## beta-NaFeO2-type lithium gallium disulfide(100) surface, 9.8 Å slab
PBE0@PBE results
calculated smallest direct gap: 4.382 eV
expt.: LiGaS2 (Pna21): optical gap = 4.02 eV (at 80 K, from a Tauc plot of absorption, on a single crystal)

## ZnSnO3 in C2/m, (001) surface, 7.7 Å film
DFT (PBE) results
calculated smallest direct gap: 1.658 eV
expt.: bulk ZnSnO3 (R-3): band gap = 3.7 eV (powder, optical absorption)